optB88-vdW gives Br on the Te site (Br_Te) (next to 3 Sb) in Bi2GeSb2Te7 (P-3m1, trigonal) (1 in 21) (remark: doubtful: it includes the strain energy of another functional's geometry) a substitutional energy of -0.40 eV.
HSE06 gives MgAl2O4 (magnesium aluminate) (Cmcm, orthorhombic) an a of 2.772 Å, a unit-cell edge length b of 9.158 Å and a c-axis lattice parameter of 9.359 Å. Experimentally, it has a = 2.79, b = 9.213, c = 9.397 Å (single crystal, single-crystal X-ray diffraction, on the paper's own axes).
GGA-PBEsol predicts that AgF2Ni (R-3m, rhombohedral) has an average volume per atom of 15.1 A^3/atom.
r²SCAN predicts that Ac2Cu2O5 (C2/m, monoclinic) has an average DOS within approximately ±0.2 eV of the Fermi level of 0.224 states/eV per atom.
MEAM (force field) gives the (001) surface of PdNi (C2/m) (4.3 Å film) an E_surf of 1.77 J/m2.
r2SCAN+rVV10 predicts that Hf substituting for Cr in Ta2CrC3 (P-3m1) (1 in 8) (remark: doubtful: it includes the strain energy of another functional's geometry) has a substitutional energy of -2.11 eV.
GGA-PBEsol gives a neutral V vacancy (5-fold site) in V4C3 (Cmmm) (28-atom cell, V-rich) a ΔE_f of 5.19 eV.
r2SCAN+rVV10 predicts that Co2FeIn (Immm, orthorhombic) has an average volume per atom of 13.0 A^3/atom. Measurements on Co2FeIn (Fm-3m) find a volume of 11.67 Å³/atom (diffraction).
HSE06 predicts that a neutral F vacancy in MoZnInF6 (P312) (27-atom cell) has a calculated HOMO-LUMO gap of 1.690 eV, a net spin magnetisation per cell of 10 Bohr magnetons and a largest local magnetic moment (spin contribution) of 2.857 Bohr magnetons.
TASK predicts that Mg5O6V (C2/m, monoclinic) has a largest local magnetic moment (spin contribution) of 2.727 Bohr magnetons.
r2SCAN-L gives a neutral Ti vacancy (site 1 of 2) in Ti3Ta2NbRu6 (I4/mmm) (24-atom cell) an average DOS within approximately ±0.4 eV of the Fermi level of 0.587 states/eV per atom.
r²SCAN predicts that Si on the Al site (Si_Al) (site 3 of 6) in Al6Cu3Ru (P3m1, trigonal) (1 in 24) has an average DOS within approximately ±0.4 eV of the Fermi level of 0.195 states/eV per atom.
HSE06 predicts that Na on the Cr site (Na_Cr) in rock-salt chromium nitride (Fm-3m, cubic) (1 in 16) (remark: not the ground state) has an average DOS within approximately ±0.4 eV of the Fermi level of 0.192 states/eV per atom, a spin polarization near the Fermi level of 99.72 % and a largest local magnetic moment (spin contribution) of 2.646 Bohr magnetons.
r²SCAN predicts that Ir2Se5TeV (Cm, monoclinic) has a mass per unit volume of 8.393 g/cm3, an average nearest-neighbor distance ⟨d_NN⟩ of 2.499 Å, an a of 18.80 Å, a unit-cell edge length b of 3.812 Å, a c-axis lattice parameter of 5.290 Å and a β angle of the conventional unit cell of 91.51 deg.
r²SCAN predicts that a neutral Te-on-S antisite (site 2 of 4) in In3GaS4Te2 (Cm) (30-atom cell) has an average DOS within approximately ±0.4 eV of the Fermi level of 0.061 states/eV per atom.
HSE06 gives the (11-20) surface of PdRh (P3m1, trigonal) (6.8 Å film) a work function of 4.79 eV.